We ran PBE+U on Co1 Gd2 In8 (P4/mmm) and found that its volume per atom is 23.9 Å³ per atom.
We ran PBE on Fe1 Ni3 (Pmmm) and found that its volume per atom is 11.1 Å³ per atom. In the lab, Fe1 Ni3 (Pm-3m) shows a volume of 11.14 Å³/atom (diffraction).
We ran rigid-ion Morse (force field) on SrAl2ZrO6 (R32) (at 4 GPa) and found that its volume per atom is 10.2 Å³ per atom.
When O7 Te1 Zn4 (F$\bar{4}$3m) is calculated with LDA (remark: doubtful), the volume per atom is 12.5 Å³ per atom.
When ordered Au$_3$Sn$_{0.5}$Ge$_{0.5}$ (Pmm2) ((001) in-plane biaxial strain of -2.4%) is calculated with PBE, the volume per atom is 18.8 Å³ per atom.
When Hf1 Mn1 V1 (Imma) (-2% [001] uniaxial strain) is calculated with PBE, the volume per atom is 15.1 Å³ per atom.
We ran PET-OMat-S (machine-learned potential) on ordered Sc$_{0.125}$In$_{0.875}$N (C2/m) and found that its volume per atom is 12.9 Å³ per atom.
We ran SevenNet-0 (machine-learned potential) on Ge3Si3N8 (C2) (-1.6% biaxial strain in the (001) plane) and found that its volume per atom is 10.4 Å³ per atom.
When As1 Br1 Ca1 Mg1 (Pmm2) (3 GPa) is calculated with PET-OMAD-S (machine-learned potential), the volume per atom is 22.9 Å³ per atom.
We ran GFN1-xTB (tight binding) on SiGe (P63/mmc) and found that its volume per atom is 18.6 Å³ per atom.
When Ge1 Ni1 Pd1 Si1 (Pm) (+2.4% [100] uniaxial strain) is calculated with PBEsol, the volume per atom is 13.8 Å³ per atom.
We ran LDA on ReO3-type AlF$_3$ ((001) in-plane biaxial strain of +1%) and found that its volume per atom is 11.6 Å³ per atom. Measurements on unstrained AlF3 (R-3c) find a volume of 10.92 Å³/atom (diffraction).
We ran PET-OMAD-S (machine-learned potential) on Br3 Cs1 Cu2 (Cmcm) and found that its volume per atom is 29.0 Å³ per atom. In the lab, Br3 Cs1 Cu2 (Cmcm) shows a volume of 29.52 Å³/atom (diffraction).
When Mo1 S1 Se1 (P$\bar{3}$m1) is calculated with PET-OMAD-S+D3(BJ) (machine-learned potential), the volume per atom is 17.5 Å³ per atom.
When antifluorite Mg$_2$Pb (2 GPa) is calculated with EAM (force field), the volume per atom is 28.9 Å³ per atom. Experimentally, Mg2Pb (Fm-3m) at ambient pressure has a volume of 26.62 Å³/atom (diffraction).
When Ge2 Si3 Sn1 (Imm2) ((001) in-plane biaxial strain of +1.2%) is calculated with r2SCAN, the volume per atom is 23.5 Å³ per atom.